* LaGaSi [I41md, no. 109]: DFT-r2SCAN volumetric mass density 5.837 g cm⁻³, average nearest-neighbor distance ⟨dNN⟩ 2.674 Å, unit cell dimension a 4.330 Å, c-axis lattice parameter 14.37 Å, mean Ga-site bond distance (CN = 3) 2.447 Å
* Ag2MgSiS3Se [Cm, no. 8]: HLE16 orientationally averaged electronic relative permittivity εr,∞ 4.256, n_avg (long-wavelength limit, mean over directions) 2.063
* ZrGaAl2 [I4/mmm]: optB88-vdW calculated E_gap 0.00 eV
* LiZrRuAs [F-43m, no. 216]: SevenNet-0+D3(BJ) (machine-learned potential) stiffness matrix element C11 103.8 GPa, stiffness matrix element C12 133.6 GPa, stiffness matrix element C44 -45.20 GPa
* TaIrSi [F-43m, no. 216]: WC electron band mass 0.24 mₑ
* InAl2PAs2 [Cm, no. 8]: DFT-r2SCAN (remark: without LO-TO splitting) highest phonon wavenumber at q = 0 (without LO–TO splitting) 416 1/cm
* RePt8 [I4/mmm]: DFT-PBEsol (remark: without LO-TO splitting) highest phonon wavenumber at q = 0 (without LO–TO splitting) 178 1/cm
* Sr2ZnS2F2 [P-4m2, no. 115]: G0W0+BSE refractive index n at 589 nm with electron-hole interaction 2.092
* Ba2SeH2 [I4/mmm, no. 139]: WC calculated E_gap 1.95 eV
* BaAuGe3 [I4mm, no. 107]: MACE-MPA-0 (machine-learned potential) GH 23.30 GPa, Young's modulus (Voigt–Reuss–Hill average) 62.03 GPa, stiffness matrix element C11 90.47 GPa, stiffness matrix element C12 51.50 GPa, stiffness matrix element C13 44.97 GPa, stiffness matrix element C33 88.36 GPa
* TaAl2 [P6/mmm, no. 191], cell parameters taken from ZrAl2: DFT-HSE06 average DOS within approximately ±0.2 eV of the Fermi level 0.872 states/eV per atom, average vF 3.914 10⁵ m/s
* Au3AsTe4 [I-42m, no. 121], (001) plane strained biaxially by +0.75%: DFT-PBEsol cell volume per atom 30.1 Å³ per atom
* β-moly disilicide, (10-10) plane strained biaxially by -1.2%: DFT-HSE06 cell volume per atom 12.9 Å³ per atom [lab value: unstrained MoSi2 (I4/mmm): volume = 13.42 Å³/atom (diffraction)]
* BaAg2GaS4 [I-42m]: MACE-MPA-0 (machine-learned potential) B0 48 GPa
* Sr3Ti2SnO9 [P-3m1, no. 164]: evGW@r²SCAN calculated minimum vertical band gap 5.525 eV
* titanium(IV) telluride [Fd-3m, no. 227]: PET-OMAD-S (machine-learned potential) B0 43 GPa [lab value: TiTe2 (1T, CdI2-type trigonal, P-3m1): bulk modulus = 28.6 GPa (powder, high-pressure synchrotron XRD)]